First-principles data

CeSn3 (Pm-3m)
functional: AM05
lattice constant a: 4.635 Å
measured: a = 4.72 Å (cubic)

Tl2BiP2S7 (C2/c)
functional: AM05
lattice constant a: 23.374 Å
lattice constant b: 6.696 Å
lattice constant c: 19.198 Å
cell angle β: 120.02 degrees

B2 ZrIr
functional: OFR2
lattice constant a: 3.279 Å
measured: a = 3.318 Å (B2)

Al (Fm-3m)
functional: vdW-DF-cx
lattice constant a: 4.029 Å
measured: a = 4.05 Å (face-centered cubic)

Na3Li(SO4)2·6H2O (#161)
functional: BEEF-vdW
lattice constant a: 8.590 Å
lattice constant c: 30.803 Å
measured: a = 8.44, c = 30.19 Å

Dy3Ga5O12 (Ia-3d)
functional: revPBE
lattice constant a: 12.495 Å
measured: a = 12.307 Å (garnet, 298 K)

rock-salt europium monotelluride (#225)
functional: r²SCAN
lattice constant a: 6.547 Å
measured: a = 6.6 Å (NaCl type, 298 K)

Cs2CdGe3S8 (#19)
functional: PBE0
lattice constant a: 7.530 Å
lattice constant b: 13.564 Å
lattice constant c: 17.207 Å
measured: a = 7.419, b = 12.51, c = 17.084 Å (293 K, diffraction, on the paper's own axes)

LiTi2O4 spinel
functional: GGA-PBEsol
lattice constant a: 8.350 Å
measured: a = 8.403 Å (normal spinel, powder x-ray diffraction)

monoclinic Berthollet's salt
functional: r²SCAN
lattice constant a: 4.657 Å
lattice constant b: 5.570 Å
lattice constant c: 6.904 Å
cell angle β: 107.95 degrees
measured: a = 4.657, b = 5.591, c = 7.099 Å (single crystal, single-crystal X-ray diffraction, on the paper's own axes)

C15 YIr2 (Fd-3m)
functional: HSE06+D3
lattice constant a: 7.422 Å
measured: a = 7.524 Å (C15 Cu2Mg type)

full-Heusler Co2VGa
functional: PBE0
lattice constant a: 5.767 Å
measured: a = 5.783 Å (L2_1 cubic full Heusler, 300 K, powder XRD)

Cs3Cu2I5 (#62)
functional: RPBE
remark: it relaxed far from the starting structure
lattice constant a: 11.028 Å
lattice constant b: 12.151 Å
lattice constant c: 15.803 Å
measured: a = 10.147, b = 11.675, c = 14.386 Å (diffraction, on the paper's own axes)

zabuyelite (Li2CO3) (C2/c)
functional: vdW-DF2
lattice constant a: 8.411 Å
lattice constant b: 5.023 Å
lattice constant c: 6.276 Å
cell angle β: 114.35 degrees
measured: a = 8.361, b = 4.977, c = 6.196 Å (298 K, neutron powder diffraction, on the paper's own axes)

rhombohedral elemental bismuth (#166)
functional: rVV10
lattice constant a: 4.632 Å
lattice constant c: 12.072 Å
measured: a = 4.546, c = 11.862 Å (rhombohedral layered (hexagonal setting), single crystal, 300 K, X-ray diffraction)

MnPSe3 (R-3)
functional: GGA-PBEsol
lattice constant a: 6.270 Å
lattice constant c: 20.085 Å
measured: a = 6.387, c = 19.996 Å (rhombohedral layered van der Waals, hexagonal setting, diffraction)

barium manganese arsenide (#139)
functional: AM05
lattice constant a: 4.009 Å
lattice constant c: 13.032 Å
measured: a = 4.169, c = 13.473 Å (tetragonal ThCr2Si2-type, single crystal, 293 K, single-crystal x-ray diffraction)

lacunar spinel GaMo4S8 (#216)
functional: GGA-PBEsol
lattice constant a: 9.668 Å
measured: a = 9.74 Å (diffraction)

half-Heusler ErPdBi
functional: BLYP
lattice constant a: 6.812 Å
measured: a = 6.595 Å (300 K, powder X-ray diffraction)

cubic pyrochlore silver metaantimonate
functional: r2SCAN0
lattice constant a: 10.213 Å
measured: a = 10.244 Å (298 K, diffraction)

antifluorite disodium sulfide
functional: r2SCAN+rVV10
lattice constant a: 6.484 Å
measured: a = 6.526 Å (antifluorite)

monoclinic strontium chromate(VI)
functional: HSE06+D3
lattice constant a: 6.684 Å
lattice constant b: 7.336 Å
lattice constant c: 8.532 Å
cell angle β: 126.61 degrees
measured: a = 7.065, b = 7.376, c = 6.741 Å (monazite-type, P21/n setting, powder XRD, on the paper's own axes)

RbBiGeS4 (#14)
functional: GGA-PBE
lattice constant a: 6.736 Å
lattice constant b: 6.963 Å
lattice constant c: 18.303 Å
cell angle β: 107.61 degrees

PrPt (#62)
functional: PBE+D3
lattice constant a: 7.322 Å
lattice constant b: 4.591 Å
lattice constant c: 5.726 Å